Simulation summary

VF4 [P21/c] | r2SCAN+D3(BJ) | total magnetic moment per atom: 0.2 μ_B/atom
HfSnS4 [Imma], (110) surface, 10.2 Å film | rev-vdW-DF2 | ionization potential: 6.4 eV
C1 Ge2 Si1 [P3m1, #156], neutral germanium vacancy (V(Ge)) (next to 1 C), 32-atom cell | PBE | density of states within about 0.4 eV of the Fermi energy: 0.148 states/eV per atom
corundum V2O3, (0001) surface plane, 9.5 Å film | rev-vdW-DF2+U (remark: doubtful: it includes the strain energy of another functional's geometry) | surface energy γ: 2.2 J/m2
Mg4ZrTiO8 [C2/m], neutral O interstitial, 28-atom cell, from the pure elements | rSCAN (remark: doubtful: it includes the strain energy of another functional's geometry) | defect formation energy: 1.4 eV
rock-salt ThN [Fm-3m], (001) surface, 12.8 Å film | r2SCAN | WF: 2.0 eV [lab value: ThN (Fm-3m): work function 3.1 eV]
AlTaO4 [Pbcn], (010) surface, 11.3 Å film | PBE0@PBE | ionization potential: 8.7 eV
I1 N1 Ta1 [P3m1, #156], free-standing 2D crystal, 1 layer | PBEsol | WF: 3.5 eV
Ga2AlN3 [Cmc21] | HSE06@PBE | calculated largest spacing between adjacent energy levels near the Fermi level: 3.986 eV | calculated occupied-unoccupied gap: 3.986 eV [lab value: Ga2AlN3 (alloy, P63mc): band gap 4.09 eV (film, photoluminescence peak)]
Ge1 Mo1 Si1 [I4mm, #107], (110) surface plane, 4.6 Å film | PBEsol | surface energy γ: 2.1 J/m2
Al1 B1 N2 [P3m1, #156], (11-20) surface plane, 5.7 Å film | WC | ionization potential: 5.1 eV
Cu1 O2 Sn1 [P4mm, #99], free-standing 2D crystal, 4 layers | PBE+D3(BJ) | nearest-neighbor distance averaged over all atoms: 2.030 Å | distance between the outermost atomic planes: 14.12 Å | mean interlayer spacing ⟨d⟩: 4.194 Å
C1 O1 Ti2 [R-3m, #166] | MACE-MPA-0 (machine-learned potential) | bulk modulus K: 213 GPa
Cd1 Mg2 O6 Zn3 [R3, #146] | PBEsol (remark: doubtful) | hole conductivity effective mass (directional harmonic mean): 0.629 mₑ
rhombohedral perovskite CsGeCl3, (11-20) surface plane, 11.6 Å film | PBE | EA: 3.0 eV
Pt2 Si3 [P6_3/mmc, #194], (0001) surface plane, 18.1 Å film | PET-OMat-S (machine-learned potential) | surface energy γ: 1.1 J/m2